Calculations on Cu₂ZnPbO₄ (space group P3̄m1) with DFT-PBE yield a magnetic moment per atom of 0.01 μB per atom. Calculations on diantimony tritelluride (space group R3̄m) with DFT (LDA) yield a modulus of rigidity (Hill average) of 26.48 GPa, an isotropic Young's modulus in the Voigt–Reuss–Hill (VRH) scheme of 65.82 GPa, a stiffness matrix element C11 of 85.34 GPa, a stiffness matrix element C12 of 22.32 GPa, a stiffness matrix element C13 of 29.79 GPa and a stiffness matrix element C33 of 54.94 GPa. In experiments on Sb2Te3 (R-3m), the shear modulus is 18 GPa (polycrystal, 300 K, resonant ultrasound) and the Young's modulus is 45 GPa (polycrystal, 300 K, resonant ultrasound).